DFT results

Formula & Space group & Case & Theory & Remark & Result & lab value \\
\hline
TaCo$_{2}$Ni$_{7}$ & P4/nmm & compare: mixture & LDA against the same mixture relaxed again & - & formation energy with respect to competing phases (LDA) 33 meV per atom & - \\
Eu$_{2}$HCl$_{4}$ & R-3m & - & r2SCAN+U, with Eu²⁺ and U = 5 eV & - & r2SCAN+U energy of the lowest unoccupied 4f state 11.9 eV; r2SCAN+U energy of the highest occupied 4f state 1.6 eV & - \\
wurtzite-derived Zn$_{2}$PN$_{3}$ & - & - & DFT-PBE & - & formation energy from the elements -0.3 eV atom⁻¹ & - \\
HfCo$_{3}$B$_{2}$ & P6/mmm & - & DFT (r2SCAN) & - & atomic volume 10 A^3/atom & volume = 10.27 Å³/atom (diffraction) \\
Na2CoO3 & Cmcm & - & DFT (r2SCAN) & - & site magnetic moment (max.) 2.76 μB; magnetization 0.00 T; lowest energy among non-FM spin configurations, referenced to FM -316 meV per magnetic atom & - \\
CeZrF$_{7}$ & P2$_{1}$ & - & r2SCAN+U & the magnetic order is undecided & net magnetization 0.1 μB/atom & - \\
NaFe$_{4}$S$_{4}$ & Cm & - & r2SCAN+rVV10 & - & site magnetic moment (max.) 2.93 μB; magnetization 0.00 T; lowest energy among non-FM spin configurations, referenced to FM -130 meV per magnetic atom & - \\
tetragonal Mn$_{2}$NiGa & - & - & r2SCAN+rVV10 & - & atomic volume 13 A^3/atom & - \\
RbKCoO$_{3}$ & Ama2 & element: Co & PBEsol+U+V (U and V by linear response) & - & maximum local magnetic moment (PBEsol+U+V) 2.78 μB & - \\
Li6YScO6 & R3 & - & DFT (r2SCAN) & - & atomic volume 10 A^3/atom & - \\
Ca$_{2}$LuF$_{7}$ & P-1 & - & DFT (r2SCAN) & - & net magnetization 0.0 μB/atom & - \\
TiGa$_{3}$ & P6$_{3}$/mmc & - & DFT (r2SCAN) & - & density 6.73 g/cm3; decomposition energy (negative if stable) 110 meV per atom; crystal binding energy relative to isolated atoms 3.59 eV atom⁻¹; Fermi-level density of states 0.40 per eV per atom & - \\
Ra2LaBiO6 & Fm-3m & - & DFT (r2SCAN) & - & atomic volume 18 A^3/atom & - \\
Ca$_{3}$NpSi$_{4}$ & Pmm2 & - & DFT (r2SCAN) & - & density 4.17 g/cm3; decomposition energy (negative if stable) 29 meV per atom; crystal binding energy relative to isolated atoms 4.24 eV atom⁻¹; Fermi-level density of states 0.28 per eV per atom & - \\
Ti$_{2}$AsO & P6$_{3}$/mmc & - & DFT-PBE & - & formation energy from the elements -1.5 eV atom⁻¹ & - \\
tetragonal BiOCl & P4/nmm & - & hybrid DFT (HSE06) & - & computed band gap 3.6 eV & band gap = 3.4 eV \\
NO$_{2}$Cl & P2$_{1}$2$_{1}$2$_{1}$ & - & r2SCAN+D4 & - & atomic volume 18 A^3/atom & - \\
Ce$_{3}$Ga & Pm-3m & - & DFT (r2SCAN) & - & formation energy from the elements -0.3 eV atom⁻¹ & - \\
TlAgTe & P4/nmm & - & r2SCAN+rVV10 & - & density 8.47 g/cm3; crystal binding energy relative to isolated atoms 2.90 eV atom⁻¹ & - \\
LiTlCuFeSe3 & Pma2 & - & DFT (r2SCAN) & - & formation energy from the elements -0.6 eV atom⁻¹ & - \\
CoCl$_{2}$ & P4$_{2}$/nmc & - & r2SCAN+U & - & site magnetic moment (max.) 2.58 μB; magnetization 0.00 T; lowest energy among non-FM spin configurations, referenced to FM -25 meV per magnetic atom & CoCl2 (R-3m): ordered moment = 3.15 μB (for Co, 4.2 K) \\
LiInGe$_{2}$P$_{4}$ & I-4 & - & r2SCAN+rVV10 & - & formation energy from the elements -0.3 eV atom⁻¹ & - \\
KAcFe2O6 & Fm-3m & - & r2SCAN+U & - & formation energy from the elements -2.1 eV atom⁻¹ & - \\
alpha-Si3N4 & P31c & - & evGW0 from r2SCAN & - & E$_{g}$^dir (evGW₀) 7.28 eV & optical gap = 5.6 eV (powder, diffuse reflectance edge) \\
cinnabar-type HgTe & - & - & evGW0 & - & computed band gap 1.0 eV & HgTe (F-43m): band gap = 0.0 eV (300 K) \\
beta-Co$_{2}$(OH)$_{3}$Cl & - & - & DFT (r2SCAN) & - & formation energy from the elements -1.1 eV atom⁻¹ & - \\
(CH$_{4}$N$_{2}$)(C$_{2}$N$_{2}$S$_{4}$) & P1 & - & r2SCAN+D3 & - & formation energy from the elements 0.1 eV atom⁻¹ & - \\
Li5AsTe & P63/mmc & - & hybrid DFT (HSE06) & - & computed band gap 2.4 eV & - \\
Fe2BeAl & I4/mmm & - & DFT (r2SCAN) & - & computed band gap 0.0 eV & - \\
LaNiO3 & R-3c & - & r2SCAN+U & - & atomic volume 11 A^3/atom & volume = 11.25 Å³/atom (diffraction) \\
LiSrAs & P-62m & - & r2SCAN+rVV10 & - & density 3.95 g/cm3; decomposition energy (negative if stable) 30 meV per atom; crystal binding energy relative to isolated atoms 3.40 eV atom⁻¹ & - \\
TbIrPt$_{2}$Ge$_{4}$ & C2/m & - & DFT (r2SCAN) & - & formation energy from the elements -0.6 eV atom⁻¹ & - \\